Calculated properties

| Compound | Symmetry | Case | Functional | Remark | Result | expt. |
|---|---|---|---|---|---|---|
| SnCo<sub>2</sub>Si | Imm2, no. 44 | -2% biaxial strain in the (100) plane | MACE-MPA-0 (machine-learned potential) | - | energy relative to the unstrained cell 10.70 meV/atom; mean in-plane stress, positive in tension -5.833 GPa | - |
| molybdenum mononitride | C2/m, no. 12 | - | r2SCAN+D3(BJ) | doubtful: the average over energy may be far from the value at the Fermi level itself, and can even change the other way | density of states within about 0.2 eV of the Fermi level 0.469 states/eV per atom | - |
| BaMoP2O8 | C2/m | +1.6% biaxial strain in the (001) plane, other dimensions held | PBEsol | - | mean distance to the nearest neighbour 1.684 Å; shortest distance from O to its first shell of neighbours 1.520 Å; longest distance from O to its first shell of neighbours 1.567 Å | - |
| ZnCd<sub>2</sub>MgSe<sub>4</sub> | P3m1, no. 156 | - | PBE0 | - | theoretical smallest direct gap 2.657 eV | - |
| gadolinium nitride | Fm-3m, no. 225 | -1.5% biaxial strain in the (001) plane | PBEsol | - | density 9.741 g/cm³; mean distance to the nearest neighbour 2.426 Å; shortest distance from N to its first shell of neighbours 2.426 Å; longest distance from N to its first shell of neighbours 2.481 Å; strain normal to the (001) plane 0.757 % | unstrained GdN (cubic, Fm-3m): density = 9.1 g/cm³ (298 K) |
| Pr2Mn5Si4 | Fmmm | - | PBE | - | lattice constant a 5.568 Å; lattice constant b 9.606 Å; lattice constant c 13.57 Å | - |
| zinc tantalate | P4<sub>2</sub>/mnm, no. 136 | - | PBE+U | - | hole mass (harmonic mean over directions) 1.900 m_e | - |
| vanadium arsenide | P6<sub>3</sub>/mmc, no. 194 | - | WC | - | theoretical band gap 0.00 eV | VAs (Pnma): band gap = 0 eV (metallic, no gap) |
| AlInPSb | R3m, no. 160 | - | LDA | - | volume 26.5 Å³/atom | - |
| PbSi<sub>3</sub>C<sub>2</sub>Ge<sub>2</sub> | Pm, no. 6 | - | r2SCAN | - | density of states within about 0.2 eV of the Fermi level 0.273 states/eV per atom | - |
| CuCo<sub>8</sub>NbTi<sub>2</sub> | Pmm2, no. 25 | +1% biaxial strain in the (001) plane | MACE-MPA-0 (machine-learned potential) | - | energy relative to the unstrained cell 1.860 meV/atom; mean in-plane stress, positive in tension 2.377 GPa | - |
| AlIn<sub>2</sub>As<sub>2</sub>P | P3m1, no. 156 | at 3 GPa | LDA | - | volume 23.9 Å³/atom | - |
| ScNO<sub>4</sub> | I4<sub>1</sub>/amd, no. 141 | - | PBEsol | without LO-TO splitting | highest zone-center phonon frequency 905 cm-1 | - |
| Ga<sub>3</sub>InP<sub>3</sub>Sb | Pmm2, no. 25 | -2.4% uniaxial strain along [100] | GFN1-xTB (tight binding) | - | energy relative to the unstrained cell 4.214 meV/atom; uniaxial stress, positive in tension -2.300 GPa | - |
| Pb<sub>2</sub>SSe | - | 2D slab, +0.5% biaxial strain in its plane | LDA (VWN) | - | theoretical smallest direct gap 1.258 eV | - |
| HfVN2 | P4/mmm | no spin | WC | doubtful: it includes the strain energy of another functional's geometry | energy relative to the ferromagnetic start 18.07 meV per V atom | - |
| Al<sub>3</sub>ScO<sub>6</sub> | Cm, no. 8 | - | GW (G₀W₀@PBE) | - | theoretical band gap 6.99 eV | - |
| Ti3Pt3Ge2Si | I-4m2 | +4.5% biaxial strain in the (001) plane | GLLB-SC | doubtful | mean electron effective mass 0.50 m_e | - |
| LAO | I4/mcm, no. 140 | +2% uniaxial strain along [001], other dimensions held | PET-MAD-S 1.6 (machine-learned potential) | - | energy relative to the unstrained cell 3.854 meV/atom; uniaxial stress, positive in tension 5.585 GPa | - |
| ScGaAl2N4 | Cm | - | PBE | - | static dielectric constant 10.7 | - |
| InBi | P63mc | - | PBE | doubtful: it includes the strain energy of another functional's geometry | energy relative to the Immm structure -1.80 meV/atom | - |
| Pd<sub>6</sub>FeMn | P4/mmm, no. 123 | on the lattice of MnFeNi6 | PW91 | - | theoretical band gap 0.00 eV | - |
| Pt<sub>3</sub>Co<sub>3</sub>Fe<sub>2</sub> | R-3m, no. 166 | - | WC | - | density of states within about 0.2 eV of the Fermi level 0.984 states/eV per atom; spin polarisation near the Fermi level -65.38 %; largest spin moment on one atom 2.843 μB | - |
| Li2TaNbO6 | Pmm2 | - | PBE | doubtful | hole mass (harmonic mean over directions) 1.723 m_e | - |